DFT results

[PET-OMat-S (machine-learned potential)] Ni4AgCuSn2 (P4/mmm) (remark: without LO-TO splitting): ω_max(Γ) = 236 1/cm
[DFT (PBE)] NiAgAl2 (R3m): cell volume per atom = 15.1 Å³/atom
[GLLB-SC] beta-quartz SiO2, +1% biaxial strain in the (0001) plane: calculated minimum direct band gap = 9.748 eV; vs measured: unstrained SiO2 (P42/mnm): optical gap 8.75 eV (single crystal, 290 K, optical absorption threshold)
[HSE06@PBE] Mg2GeO4 (P-3m1): calculated minimum direct band gap = 5.411 eV; vs measured: Mg2GeO4 (spinel, Fd-3m): optical gap 5.1 eV (film, spectroscopic ellipsometry)
[DFT (r2SCAN)] MgPbO3 (R3c), at 5 GPa: cell volume per atom = 11.6 Å³/atom
[DFT (PBEsol)] Cu3Se2 (P4mm), on the lattice of Cu3Te2: calculated E_gap = 0.00 eV
[vdW-DF-cx] CdHgSSe (Pmm2), +1.2% biaxial strain in the (001) plane: cell volume per atom = 26.8 Å³/atom
[DFT (PBE)] Cu2InGaO4 (P-3m1), -2% biaxial strain in the (10-10) plane: calculated E_gap = 0.46 eV